Computed values

We ran hybrid DFT (HSE06) on MoRb₃N₃ (#63) and found that its calculated direct band gap is 2.22 eV and its calculated band gap including spin-orbit coupling is 2.17 eV. When TlBe2NpCl8 (R-3) is calculated with r2SCAN+U, the calculated direct band gap is 2.87 eV and the calculated band gap including spin-orbit coupling is 2.81 eV. When KO₈ (#1) is calculated with hybrid DFT (HSE06), the calculated direct band gap is 0.80 eV. When CuLaBaS₃ (#62) is calculated with hybrid DFT (HSE06), the calculated direct band gap is 1.92 eV and the calculated band gap including spin-orbit coupling is 1.91 eV. When ScNiLa₂O₆ (#14) is calculated with hybrid DFT (HSE06), the calculated direct band gap is 2.59 eV. When NpLi₂Cs₂S₄ (#12) is calculated with hybrid DFT (HSE06), the calculated direct band gap is 2.77 eV. We ran hybrid DFT (HSE06) on Np₃Cs₄O₁₀ (#139) and found that its calculated direct band gap is 1.45 eV. When CrSrCsCl₆ (#149) is calculated with hybrid DFT (HSE06), the calculated direct band gap is 4.34 eV. When Sn₂GeS₄ (#11) is calculated with hybrid DFT (HSE06), the calculated direct band gap is 2.16 eV, the calculated band gap including spin-orbit coupling is 1.67 eV and the calculated smallest same-k valence-to-conduction gap with SOC is 2.13 eV. When Np₃CoTl₂O₁₂ (#12) is calculated with hybrid DFT (HSE06), the calculated direct band gap is 2.70 eV. We ran hybrid DFT (HSE06) on BaSe3 (P-421m) and found that its calculated direct band gap is 1.99 eV and its calculated band gap including spin-orbit coupling is 1.85 eV. In experiments on it, the smallest direct gap is 1.7 eV (powder, optical absorption edge) and the band gap is 1.6 eV (powder, optical absorption edge). We ran hybrid DFT (HSE06) on FeZnBiLaO₆ (#7) and found that its calculated direct band gap is 1.21 eV and its calculated band gap including spin-orbit coupling is 1.00 eV. When TcCaF₆ (#149) is calculated with hybrid DFT (HSE06), the calculated direct band gap is 4.53 eV. When CuCsCl₆ (#2) is calculated with hybrid DFT (HSE06), the calculated direct band gap is 1.97 eV and the calculated band gap including spin-orbit coupling is 1.75 eV. When Th₂H₂TeSe₂ (#166) is calculated with hybrid DFT (HSE06), the calculated direct band gap is 3.19 eV, the calculated band gap including spin-orbit coupling is 2.96 eV and the calculated smallest same-k valence-to-conduction gap with SOC is 3.07 eV. We ran hybrid DFT (HSE06) on NdH₂Br (#166) (remark: 4f levels left out) and found that its calculated direct band gap is 2.71 eV.